Within GGA-PBEsol, Pb2Cd2S3Se [R-3m] is found to have an elastic stiffness coefficient c13 of 53.29 GPa, an elastic stiffness coefficient c33 of 101.8 GPa, an elastic stiffness coefficient c44 of 36.62 GPa, an isotropic Poisson ratio (VRH) of 0.317, a polycrystalline longitudinal sound velocity of 3.823 km/s and a shear sound speed (polycrystalline) of 1.979 km/s. SnSiO4 [I-4] was studied in PBE0, where its computed VBM–CBM gap equals 5.98 eV. Within GGA-PBEsol, Bi4O4TeS [Cmmm] (remark: doubtful: it relaxed to a cell whose proportions differ from the given one's by over 8%) is found to have an average volume per atom of 18.7 Å^3/atom. Within r2SCAN+D4, InAsS₄ [I4̄] is found to have a me* of 0.84 m_e. KSnHI2 [P21/m] (on the lattice of KSnFI2) was studied in r2SCAN+rVV10, where its lowest optical phonon frequency at Γ (imaginary shown as negative) equals 21.42 cm^-1. Within AM05, antiperovskite Ca₃NBi [Pm3̄m] (external pressure of 1 GPa) is found to have an average volume per atom of 22.5 Å^3/atom. In the lab, Ca3NBi (Pm-3m) at ambient pressure shows a volume of 23.36 Å³/atom (diffraction). Within r²SCAN, ZnHg₃SSe₂Te [Pmm2] is found to have a mass per unit volume of 7.305 g/cc, an average nearest-neighbor distance of 2.557 Å, a unit cell dimension a of 4.255 Å, a lattice parameter b of 8.667 Å, a c-axis lattice parameter of 6.070 Å and an average distance between Hg and its 4 nearest neighbours of 2.704 Å. Within r2SCAN+D4, InGa₃PSb₃ [Amm2] is found to have an average volume per atom of 27.8 Å^3/atom.